Computed values

Crystal	Space group	System	Theory	Volume [Å³/atom]	measured
stannite-type copper zinc germanium selenide	-	+1% biaxial strain in the (001) plane	MACE-MPA-0 (machine-learned potential)	22.8	unstrained Cu2ZnGeSe4 (I-42m): volume 21.73 Å³/atom (diffraction)
ordered SnS0.6Se0.4	R-3m	-	PET-MAD-S 1.6 (machine-learned potential)	25.8	-
Ge3SSeTe4	P3m1	-	rVV10	27.6	-
SrNiTeO6	P312	+2.4% biaxial strain in the (0001) plane	DFT-r2SCAN	13.5	-
TiSi2C3	P63mc	+3% uniaxial strain along [0001]	DFT-PBEsol	11.4	-
ordered GaAs0.5Sb0.5	Cm	+1.5% uniaxial strain along [100]	r2SCAN+D4	25.6	-
SrNiF6	R-3m	-	PET-OMAD-S (machine-learned potential)	12.1	volume 12.02 Å³/atom (diffraction)
In7Sn2	P-31m	+1.6% biaxial strain in the (11-20) plane	HSE12s	27.3	-
Mg4ZnCdO6	C2/m	-	WC	10.2	-
Mg2Hg4SeS5	Cm	-	DFT-HSE06	25.4	-
Y2AuPd	Fm-3m	-	MS2	22.0	-
RuRh2Pt	I-4m2	+1.5% uniaxial strain along [001]	PET-OMat-S (machine-learned potential)	14.4	-
TaTiW2	Fm-3m	-	DFT (LDA)	15.6	-
HfRhPtMg	I-4m2	-	DFT-r2SCAN	16.3	-
Mg4IrCuSn2	P-6m2	-	DFT-PBEsol	19.1	-
RhPtZnSn	Pmmm	-	MS0	15.2	-
Mg2HfZrRh4	P4/mmm	-	DFT-r2SCAN	16.0	-
Ca2ZnO3	C2/m	-	MACE-MPA-0 (machine-learned potential)	12.7	-
Ca6AgAuAl4	I4/mmm	-	HSEsol	24.7	-
WZn2Ag	P4/mmm	-	AM05	14.6	-
InGa2AsBi2	I-4m2	-	PET-MAD-S 1.6 (machine-learned potential)	30.8	-
SrAg2SiS4	I222	-	DFT-PBEsol	21.1	-
HfSnPtSe6	R3	-	r2SCAN+D3(BJ)	24.8	-
CsVOBrCl3	P1	-	DFT-r2SCAN	29.1	-